First-principles data

Task: estimate the LDA result for the (11-20) surface of wurtzite InSb in P63mc (6.9 Å film).
Answer: theoretical energy band gap 0.67 eV
Experimentally, bulk InSb (sphalerite, F-43m) has a band gap of 0.17 eV (300 K, direct).

Task: estimate the HSE06@PBE result for a 2D sheet of alpha-GeSe in Pnma, No. 62 (3 layers).
Answer: theoretical energy band gap 1.39 eV
In the lab, GeSe (Pnma) shows a band gap of 1.26 eV (nanostructure, 4 layers, diffuse reflectance).